Simulation summary

Crystal, Symmetry, Functional, Result, measured
Rb2Pt2Cd, R-3m, r2SCAN+rVV10, unscreened Drude plasma energy 4.11 eV; smallest principal value of unscreened ħω_p 2.26 eV; lowest plasmon frequency 5.72 eV; localised surface plasmon Q factor (−ε1/ε2) for 633 nm light 0.74; solar absorptance αs (opaque) 52 %; luminous transmittance T_lum for a 10 nm thin film 68 %, -
Ba2SrBiO6, R-3, r²SCAN, average Bader charge of Ba 1.60 e; average Bader charge of Sr 1.60 e; average Bader charge of Bi 2.60 e; average Bader charge of O -1.23 e, -
SbPSe3, Pnma, r2SCAN+rVV10, formation energy relative to the convex hull 92 meV/atom; E_coh 3.00 eV/atom; theoretical density 5.21 g/cc; formation enthalpy with spin-orbit coupling -0.103 eV/atom, -
Nd(HF)(BF4)2F, P21/m, r²SCAN, mean Bader basin volume V_Bader of Nd 15.3 Å3; mean Bader basin volume V_Bader of B 1.0 Å3; mean Bader basin volume V_Bader of H 0.9 Å3; mean Bader basin volume V_Bader of F 14.9 Å3, -
Na2CuF5, Imm2, r2SCAN shifted to the HSE06 gap, photon energy at which the direct absorption coefficient reaches 1 μm⁻¹ 3.55 eV; calculated onset–gap separation (E_onset − E_gap) 0.02 eV; photon energy at which the direct absorption coefficient reaches 10 μm⁻¹ 4.32 eV; direct contribution to the absorption coefficient at 589 nm 0.00 per μm; theoretical maximum power conversion efficiency of a 0.5 μm thick solar cell from direct absorption 0.8 %, -
Rb2MnZrS4, Fddd, r2SCAN+rVV10, Rb 4p electron count per atom (filled states) 6.0; occupied Rb 4p band center relative to the valence band maximum -10.67 eV; Mn 3d electron count per atom (filled states) 5.4; occupied Mn 3d band center relative to the valence band maximum -2.49 eV; Zr 4d electron count per atom (filled states) 2.9; S 3p electron count per atom (filled states) 4.9, -
Sr2Ni4GeP3, P-4m2, r²SCAN, Ge quadrupolar coupling magnitude 71.4 MHz; maximum germanium nuclear quadrupole resonance (NQR) frequency 11.9 MHz, -
ScHf3Zr2N6, C2/m, r²SCAN, "ε″ (interband, 3 eV) 1.1; ε″ (interband, 5 eV) 3.7", -
Sc3Se, I-4, r²SCAN, electron count per formula unit in the interstitial region 0.06, -
CsIn3Cl8, P-3m1, r²SCAN, band gap Eg neglecting spin-orbit coupling (r2SCAN) 2.91 eV, -
Sr2GeSi2, C2/m, r²SCAN, shortest Si–Si distance 2.32 Å; closest Ge–Si contact distance 2.46 Å; closest Sr–Si contact distance 3.13 Å, -
CoPdIn2, P4/mmm, r²SCAN, In 5p electron count per atom (filled states) 2.2; occupied In 5p band center relative to the Fermi level -3.97 eV, -
Zn3N2, Ia-3, HSE, calculated minimum direct band gap 0.92 eV; calculated band gap in the presence of spin-orbit coupling 0.91 eV; calculated spin-orbit-corrected direct band-gap energy 0.91 eV, "Zn3N2 (Ia-3): band gap 0.99 eV (film, optical gaps extrapolated to remove the Moss-Burstein shift); Zn3N2 (cubic anti-bixbyite, Ia-3): optical gap 1.35 eV (film, optical transmittance and reflectance)"
La2ZnMnO6, R-3, r2SCAN+U, Mn 3d electron count per atom (filled states) 4.8; occupied Mn 3d band center relative to the valence band maximum -3.59 eV; O 2p electron count per atom (filled states) 4.9; occupied O 2p band center relative to the valence band maximum -2.22 eV, -
CrMn2, P63/mmc, r²SCAN, magnetic moment 0.00 μB/atom, -
TcI3Cl, C2/m, r2SCAN+rVV10, formation energy relative to the convex hull 37 meV/atom; E_coh 2.85 eV/atom; theoretical density 5.27 g/cc; formation enthalpy with spin-orbit coupling -0.379 eV/atom, -
CaCuV2O7, P2/c, r²SCAN, mean atomic volume 13.7 Å3/atom, volume 13.67 Å³/atom (diffraction)
Rb2BaCeS4, Imma, r2SCAN+rVV10 shifted to the HSE06 gap, static index of refraction (electronic only) 2.19; electronic contribution to the dielectric constant 4.79; n at 589 nm 2.51; zero-frequency electronic birefringence Δn(0) 0.168; birefringence Δn at 589 nm 0.335; photon energy at which the direct absorption coefficient reaches 1 μm⁻¹ 2.17 eV, -
LiMoO2, R-3m, HSE, calculated minimum direct band gap 2.98 eV, -
ScRuIrGa, F-43m, r²SCAN, position of the reflectivity dip 460 nm; reflectivity at the dip wavelength 34 %, -
Pb2HfO6, P42/mnm, r²SCAN, electron effective mass 0.24 m0, -
SrCaNiGa, R3m, r2SCAN+rVV10, "ε″ (interband, 0.5 eV) 63; ε″ (interband, 0.75 eV) 21; ε″ (interband, 1 eV) 15; ε″ (interband, 1.25 eV) 16; ε″ (interband, 1.5 eV) 12; ε″ (interband, 2 eV) 7.9", -
Mn2Pt2O7, Fd-3m, r2SCAN+U, Mn 3d electron count per atom (filled states) 5.0; occupied Mn 3d band center relative to the Fermi level -3.32 eV; Pt 5d electron count per atom (filled states) 7.5; occupied Pt 5d band center relative to the Fermi level -3.99 eV; O 2p electron count per atom (filled states) 4.9; occupied O 2p band center relative to the Fermi level -3.87 eV, -
LaIr2Zn3, P6/mmm, r²SCAN, mean atomic volume 17.7 Å3/atom, -
cobalt(II) carbonate (CoCO3), Pnma, r2SCAN+U, rigidity modulus 51.3 GPa; E 136 GPa; transverse contraction ratio 0.32; theoretical density 4.08 g/cc; inverse volume compressibility 125 GPa; universal elastic anisotropy index 0.52, "CoCO3 (R-3c): density 4.13 g/cm³ (given as relative density), bulk modulus 125 GPa"
VCrC, P21/c, r²SCAN, largest magnetic moment from the spin density integrated over an atomic sphere 1.39 μB, -
C2H3Cd2N3O5S, C2/c, r2SCAN+rVV10, mean Bader basin volume V_Bader of Cd 14.7 Å3; mean Bader basin volume V_Bader of C 8.5 Å3; mean Bader basin volume V_Bader of O 15.1 Å3; mean Bader basin volume V_Bader of N 13.1 Å3; mean Bader basin volume V_Bader of H 5.2 Å3; mean Bader basin volume V_Bader of S 3.5 Å3, -
LaCu2GaSi, P4/nmm, r²SCAN, La 5d electron count per atom (filled states) 2.3; occupied La 5d band center relative to the Fermi level -2.51 eV; La 4f electron count per atom (filled states) 0.2; occupied La 4f band center relative to the Fermi level -1.91 eV; Cu 3d electron count per atom (filled states) 9.7; occupied Cu 3d band center relative to the Fermi level -3.43 eV, -
Hf3Nb2Ir3, P63/mcm, r²SCAN, shortest Nb–Nb distance 2.62 Å; closest Nb–Ir contact distance 2.76 Å; closest Hf–Ir contact distance 2.81 Å, -
Ca2Pd3GaSi4, P-4m2, r²SCAN, perceptual lightness L* 75; CIE 1976 a* coordinate 5; b* coordinate in CIELAB colour space 6; C* 8, -
Y4SnC2Bi, P-6m2, r²SCAN, "resistivity × MFP, worst axis 250 ×10⁻¹⁶ Ω m²", -
Ca3Al3NbSi2O14, P321, GW (G₀W₀@r2SCAN), calculated minimum direct band gap 6.66 eV; renormalisation factor Z at the valence-band maximum 0.78; quasiparticle weight at the conduction band minimum 0.80; calculated band gap in the presence of spin-orbit coupling 6.66 eV; calculated spin-orbit-corrected direct band-gap energy 6.66 eV, -